First-principles data

We ran DFT-LDA on In₂TeS in R3̄m and found that its volume per atom is 25.1 Å³ per atom. When B6N5P in Amm2 is calculated with GFN1-xTB (tight binding), the volume per atom is 9.7 Å³ per atom. We ran PET-OMat-S+D3(BJ) (machine-learned potential) on potassium sodium silver selenide (K₂Na₃Ag₃Se₄) in Cm (biaxially strained by +2% in the (001) plane) and found that its volume per atom is 27.2 Å³ per atom. When BiSbSe₃ in R3m is calculated with DFT-LDA, the volume per atom is 26.4 Å³ per atom. We ran SevenNet-0 (machine-learned potential) on Sn₃GeSi₂N₈ in Pm (-1% [001] uniaxial strain) and found that its volume per atom is 13.9 Å³ per atom. We ran r2SCAN meta-GGA on Sr2HfTiO6 in Pmm2 and found that its volume per atom is 13.0 Å³ per atom. We ran GFN1-xTB (tight binding) on gallium aluminum arsenide (Ga₅AlAs₆) in C222 (biaxially strained by -1% in the (001) plane) and found that its volume per atom is 23.4 Å³ per atom. When ScAlN2 in R-3m (-0.5% biaxial strain in the (10-10) plane) is calculated with rev-vdW-DF2, the volume per atom is 9.8 Å³ per atom. In the lab, unstrained LiNbO3 (R3c) shows a volume of 10.62 Å³/atom (diffraction). We ran PET-OMat-S (machine-learned potential) on trigonal LiNbO₃ (biaxially strained by -1% in the (101̄0) plane) and found that its volume per atom is 10.9 Å³ per atom. We ran PET-OMat-S (machine-learned potential) on Fe3Co2Mn in P-3m1 (+2% biaxial strain in the (10-10) plane) and found that its volume per atom is 11.5 Å³ per atom. We ran DFT (PBEsol) on Zn2SnO4 in Pbam and found that its volume per atom is 11.6 Å³ per atom. When BP (F-43m) is measured, the volume is 11.77 Å³/atom (diffraction). When c-BP is calculated with DFT (PBEsol), the volume per atom is 11.5 Å³ per atom. When HfV3Si8 in Amm2 (-0.75% uniaxial strain along [001]) is calculated with DFT (PBE), the volume per atom is 14.0 Å³ per atom. When PbWO5 in Pmm2 (at 8 GPa) is calculated with DFT (PBEsol), the volume per atom is 13.9 Å³ per atom. We ran PET-OMat-S (machine-learned potential) on tin germanide (SnGe) in P6₃mc (-0.8% [112̄0] uniaxial strain) and found that its volume per atom is 29.9 Å³ per atom. When ZrHfO4 in P4/mmm is calculated with MACE-MPA-0 (machine-learned potential), the volume per atom is 11.2 Å³ per atom. In experiments on Te (P3121), the volume is 34.00 Å³/atom (diffraction). We ran PBE+D3(BJ) on Te in Pm3̄m and found that its volume per atom is 31.4 Å³ per atom. When Sc₃BN₄ in Pm (under an applied pressure of 3 GPa) is calculated with DFT (PBEsol), the volume per atom is 11.6 Å³ per atom. Measurements on LiF (Fm-3m) find a volume of 8.17 Å³/atom (diffraction). When zinc blende LiF in F4̄3m is calculated with DFT (PBEsol), the volume per atom is 10.1 Å³ per atom. When Ge₂SeS in Pmc2₁ (biaxially strained by +2.4% in the (001) plane) is calculated with rev-vdW-DF2, the volume per atom is 23.1 Å³ per atom. We ran DFT (PBE) on hafnium niobium nitride (HfNbN₂) in P6̄m2 (under an applied pressure of 10 GPa) and found that its volume per atom is 10.8 Å³ per atom. We ran DFT (PBEsol) on molybdenum aluminum carbide (Mo₃AlC₂) in P6₃/mmc (biaxially strained by -2.4% in the (0001) plane) and found that its volume per atom is 11.9 Å³ per atom. When lead nickel telluride (Pb₃NiTe₄) in R3m is calculated with DFT-LDA, the volume per atom is 29.1 Å³ per atom. We ran EAM (force field) on Fe₂CoPd intermetallic in P4/mmm and found that its volume per atom is 12.4 Å³ per atom. We ran PET-OMat-S (machine-learned potential) on GeSb₂Te₄ in I4̄m2 (under an applied pressure of 4 GPa) and found that its volume per atom is 29.8 Å³ per atom. When Al₃NPAs in P3m1 is calculated with RPBE, the volume per atom is 18.5 Å³ per atom. Experiment gives La3AgSiS7 (P63) a volume of 22.67 Å³/atom (293 K, diffraction). We ran PET-OMat-S (machine-learned potential) on La₃AgSiS₇ in P6₃ and found that its volume per atom is 23.2 Å³ per atom. When In₂NP in P4̄m2 is calculated with PET-OMAD-S (machine-learned potential), the volume per atom is 20.0 Å³ per atom. When vanadium tantalum molybdenum silicide (V₂TaMoSi₄) in Pmm2 is calculated with DFT (PBEsol), the volume per atom is 13.9 Å³ per atom. We ran MACE-MPA-0 (machine-learned potential) on MnWSb2 in P-3m1 (at 4.5 GPa) and found that its volume per atom is 19.4 Å³ per atom. We ran DFT-LDA on Y4Sb2Se3 in P-43m and found that its volume per atom is 33.5 Å³ per atom. When Tl₄Ga₄SSe₇ in P3m1 is calculated with r²SCAN+D3(BJ), the volume per atom is 27.2 Å³ per atom.